DFT results

GeSi2C3 (P63mc, #186), in the SnSi2C3 lattice
functional: GGA-PBEsol
elastic stiffness constant C33: 366.7 GPa
elastic stiffness constant C44: 130.9 GPa
Poisson's ratio (Hill): 0.079
v_L (polycrystal): 9.335 km/s
transverse elastic wave velocity in the polycrystal: 6.311 km/s
elastic Debye temperature θ_D: 892.5 K

Mg3S2Se (P3m1, #156), under 3 GPa pressure
functional: GGA-PBEsol
elastic stiffness constant C33: 99.65 GPa
elastic stiffness constant C44: 12.43 GPa
Poisson's ratio (Hill): 0.395
v_L (polycrystal): 5.707 km/s
transverse elastic wave velocity in the polycrystal: 2.374 km/s
elastic Debye temperature θ_D: 283.0 K

BaNbO2S (P4/mmm, #123)
functional: LDA
elastic stiffness constant C33: 253.6 GPa
elastic stiffness constant C44: 40.08 GPa
Poisson's ratio (Hill): 0.285
v_L (polycrystal): 6.387 km/s
transverse elastic wave velocity in the polycrystal: 3.499 km/s
elastic Debye temperature θ_D: 457.9 K

K4SbTaO6 (P3, #143)
functional: r²SCAN
elastic stiffness constant C33: 130.2 GPa
elastic stiffness constant C44: 2.94 GPa
Poisson's ratio (Hill): 0.357

γ-InSe (R3m, #160)
functional: PBE+D3(BJ)
elastic stiffness constant C33: 34.58 GPa
elastic stiffness constant C44: 10.48 GPa
Poisson's ratio (Hill): 0.267
observed: C33 = 36 GPa

Ge3C (P3m1)
functional: GFN1-xTB (tight binding)
elastic stiffness constant C33: 208.5 GPa
elastic stiffness constant C44: 34.07 GPa

anti-Ruddlesden-Popper Ca4Sb2O (I4/mmm, #139)
functional: LDA
elastic stiffness constant C33: 104.1 GPa
elastic stiffness constant C44: 31.62 GPa
Poisson's ratio (Hill): 0.221
v_L (polycrystal): 5.118 km/s
transverse elastic wave velocity in the polycrystal: 3.063 km/s
elastic Debye temperature θ_D: 349.5 K

γ-LiAlO2
functional: GGA-PBEsol
elastic stiffness constant C33: 171.5 GPa
elastic stiffness constant C44: 59.27 GPa
Poisson's ratio (Hill): 0.278
v_L (polycrystal): 7.867 km/s
transverse elastic wave velocity in the polycrystal: 4.361 km/s
elastic Debye temperature θ_D: 661.4 K
observed: LiAlO2 (phase not stated): Debye temperature = 676 K (calorimetric, low-temperature heat capacity)

Ba2ScTaO6 (P4/mmm, #123)
functional: GGA-PBEsol
elastic stiffness constant C33: 272.8 GPa
elastic stiffness constant C44: 89.01 GPa
Poisson's ratio (Hill): 0.240
v_L (polycrystal): 6.400 km/s
transverse elastic wave velocity in the polycrystal: 3.744 km/s
elastic Debye temperature θ_D: 515.2 K

Rb2KNbO8 (I-42m, #121)
functional: GGA-PBEsol
elastic stiffness constant C33: 41.84 GPa
elastic stiffness constant C44: 10.82 GPa
Poisson's ratio (Hill): 0.318
v_L (polycrystal): 3.667 km/s
transverse elastic wave velocity in the polycrystal: 1.893 km/s
elastic Debye temperature θ_D: 250.8 K

Rb2BrI (P4/mmm, #123)
functional: GGA-PBE
elastic stiffness constant C33: 28.85 GPa
elastic stiffness constant C44: 2.94 GPa

C40 VSi2 (P6422)
functional: GGA-PBE
elastic stiffness constant C33: 438.0 GPa
elastic stiffness constant C44: 134.3 GPa
observed: C33 = 422.3 GPa (experimental value quoted from Chu et al. 1996), C44 = 135.7 GPa (experimental value quoted from Chu et al. 1996)